First-principles data

According to DFT-LDA, PtHfSSe₃ (P3m1, #156) has a calculated lowest direct band-gap energy E_dir of 0.970 eV. At the hybrid DFT (HSE06) level, ZnTe (+0.8% uniaxial strain parallel to [111]) shows a calculated lowest direct band-gap energy E_dir of 2.199 eV. In experiments on unstrained ZnTe (F-43m), the band gap is 2.26 eV (298 K). According to DD-r2SCANH, ordered Mg₀.₅Cd₀.₅S₀.₂₅Te₀.₇₅ (Cm, #8) has a calculated lowest direct band-gap energy E_dir of 2.575 eV. At the MN15 level, BiCa₂Br (R3̄m, #166) (uniaxial [0001] strain of +2%, laterally clamped) shows a calculated lowest direct band-gap energy E_dir of 1.766 eV. According to evGW0@PBEsol, CaBa₂SeO₆ (Fm3̄m, #225) has a calculated lowest direct band-gap energy E_dir of 4.814 eV. According to HSE06+D3(BJ), Se₄O₉ (R3̄, #148) has a calculated lowest direct band-gap energy E_dir of 3.313 eV. At the B3PW91 level, TiMgN₂ (R3̄m, #166) (at 1.5 GPa) shows a calculated lowest direct band-gap energy E_dir of 2.918 eV. According to DFT (r2SCAN), ullmannite-type BiIrTe has a calculated lowest direct band-gap energy E_dir of 1.023 eV. According to DFT (r2SCAN), Rb4OSe (P4/mmm) has a calculated lowest direct band-gap energy E_dir of 1.558 eV. According to hybrid DFT (HSE06), ZrLi₄S₄ (I4̄2m, #121) has a calculated lowest direct band-gap energy E_dir of 4.349 eV and a direction-averaged hole mass mh (harmonic mean) of 1.580 m_e. At the DFT (r2SCAN) level, BiSbO₃ (Pna2₁, #33) (-1.5% uniaxial strain parallel to [100]) shows a calculated lowest direct band-gap energy E_dir of 2.890 eV. According to hybrid DFT (HSE06), FeSi-type RuSi (P2₁3, #198) has a calculated lowest direct band-gap energy E_dir of 0.875 eV. When RuSi (P213) is measured, the band gap is 0.26 eV (electrical transport). At the DFT (PBEsol) level, ordered In₀.₂Al₀.₈P₀.₂As₀.₈ (R3m, #160) (biaxially strained by +3% in the (0001) plane) shows a calculated lowest direct band-gap energy E_dir of 0.894 eV. At the WC level, ordered Mg₀.₂₅Cd₀.₇₅S₀.₅Te₀.₅ (P3m1, #156) (remark: doubtful: the gap is so narrow that the bands may be crossed or inverted) shows a calculated lowest direct band-gap energy E_dir of 0.057 eV. According to HISS+SOC, ordered InAl₀.₅Ga₀.₅BN₃ (P1, #1) has a calculated lowest direct band-gap energy E_dir of 3.926 eV. According to hybrid DFT (HSE06), Ta₂Mg₃O₈ (R3̄m, #166) has a calculated lowest direct band-gap energy E_dir of 6.115 eV.